First-principles data

Formula & Space group & Case & Method & Remark & Highest optical phonon frequency at Γ [cm⁻¹] & expt. \\
\hline
scandium(III) nitride & P6$_{3}$mc & in the unit cell of InN & DFT-PBEsol & without LO-TO splitting & 518 & ScN (Fm-3m): highest zone-centre phonon 340.7 cm⁻¹ (film, spectroscopic ellipsometry) \\
In2GeSiO7 & Cm & - & SevenNet-l3i5 (machine-learned potential) & without LO-TO splitting & 1031 & - \\
InAlSbAs & R3m & - & PET-MAD-S 1.6 (machine-learned potential) & without LO-TO splitting & 315 & - \\
alpha-tungstia & P4/nmm & (001) biaxial strain, ε$_{∥}$ = -3%, ε$_{⊥}$ = 0 & DFT (r2SCAN) & without LO-TO splitting & 1172 & - \\
Mo$_{2}$Nb$_{3}$C$_{2}$N$_{3}$ & Amm2 & - & SevenNet-0 (machine-learned potential) & without LO-TO splitting & 618 & - \\
rock-salt lanthanum monoarsenide & - & +1% strain applied along the [111] axis & revPBE+D3(BJ) & without LO-TO splitting & 145 & - \\
GaAlAs$_{2}$ & R3m & in the unit cell of GaAlP$_{2}$ & DFT-PBE & without LO-TO splitting & 403 & - \\
NbWAsP$_{3}$ & Cm & - & DFT-PBEsol & without LO-TO splitting & 416 & - \\
Cs2LiLaI6 & Fm-3m & - & BLYP & without LO-TO splitting & 167 & - \\
NaSn$_{2}$ & I4/mmm & - & DFT-PBEsol & without LO-TO splitting & 178 & - \\
TaHfN & P4/nmm & - & DFT-PBE & without LO-TO splitting & 492 & - \\
RuFeS4 & P2/m & - & DFT (LDA) & without LO-TO splitting & 492 & - \\
half-Heusler TiPtGe & F-43m & +0.5% biaxial strain in the (111) plane & DFT-PBE & without LO-TO splitting & 236 & - \\
half-Heusler yttrium palladium bismuthide & F$\bar{4}$3m & - & DFT-PBE & without LO-TO splitting & 152 & - \\
α-PbO & P4/nmm & - & PBE+D3(BJ) & without LO-TO splitting & 399 & - \\
antifluorite dimagnesium stannide & - & applied [001]–[110] shear of +4.5% & DFT-PBE & without LO-TO splitting & 212 & unstrained Mg2Sn (antifluorite, Fm-3m): highest zone-centre phonon 221 cm⁻¹ (ceramic, 300 K, Raman spectroscopy) \\